formula & symmetry & system & theory & remark & result & observed \\
\hline
rock-salt TiN & Fm-3m & (001) surface, 8.4 Å film & GGA-PBEsol & - & work function Φ 2.82 eV & TiN (Fm-3m): work function 4.7 eV \\
rock-salt GdN(001) slab & - & film 19.7 angstroms in thickness & GGA-PBEsol & - & work function Φ 2.91 eV & - \\
Zr$_{2}$TaC$_{3}$(001) slab & I4/mmm, tetragonal & film 20.6 angstroms in thickness & GGA-PBE & doubtful: it includes the strain energy of another functional's geometry & surface energy per unit area 1.48 J/m^2 & - \\
AuAlGa(110) slab & F$\bar{4}$3m, cubic & film 8.5 angstroms in thickness & GGA-PBEsol & - & average nearest-neighbor distance ⟨d$_{NN}$⟩ 2.605 Å; distance between the top and bottom atomic planes of the slab 6.843 Å; shortest interatomic distance 2.565 Å & - \\
Ge$_{3}$C & P3m1, trigonal & - & PET-OMAD-S (machine-learned potential) & without LO-TO splitting & maximum zone-center phonon frequency (no LO-TO splitting) 657 cm⁻¹ & - \\
body-centered cubic Mo(001) slab & - & film 7.8 angstroms in thickness & r²SCAN & - & average nearest-neighbor distance ⟨d$_{NN}$⟩ 2.652 Å; distance between the top and bottom atomic planes of the slab 5.998 Å; shortest interatomic distance 2.628 Å & - \\
GeSi$_{2}$ & P1, triclinic & Sb replacing Ge (SbGe) (next to 1 Ge and 3 Si), 1-in-8 replacement & GGA-PBEsol & doubtful & substitution energy E$_{sub}$ 0.88 eV & - \\
Mg$_{2}$ZnO$_{3}$ & P3m1, trigonal & - & r²SCAN & - & computed max. energy gap near E$_{F}$ 2.541 eV; computed energy of the lowest unoccupied state relative to the highest occupied state 2.541 eV & - \\
Rh & Fm-3m & - & PBEsol+D3(BJ)-ATM & - & incompressibility 316 GPa & bulk modulus 270.4 GPa (298 K, isothermal) \\
orthorhombic PbCl$_{2}$ & - & - & r²SCAN & - & computed direct band gap 4.437 eV & band gap 4.86 eV (probably a direct gap, at an unstated temperature, from optical spectra, on microcrystals embedded in NaCl) \\
RhNiAs & P4/nmm, tetragonal & neutral H interstitial (H$_\text{i}$), 24 atoms per supercell & GGA-PBEsol & - & greatest distance moved by any host atom 0.053 Å & - \\
fcc Pd & - & - & MACE-MPA-0 (machine-learned potential) & - & VRH shear modulus G 46.28 GPa; VRH-averaged elastic modulus E 125.1 GPa; elastic stiffness coefficient c$_{11}$ 170.7 GPa; elastic stiffness coefficient c$_{12}$ 125.5 GPa; elastic stiffness coefficient c$_{44}$ 74.47 GPa; highest zone-center phonon frequency of the computed cell 194.3 cm⁻¹ & shear modulus 43.44 GPa (fcc (A1)), Young's modulus 112 GPa (fcc, 298 K), C11 234 GPa, C12 176 GPa (cubic, single crystal, 298 K, adiabatic), C44 71.7 GPa (single crystal, 300 K, adiabatic) \\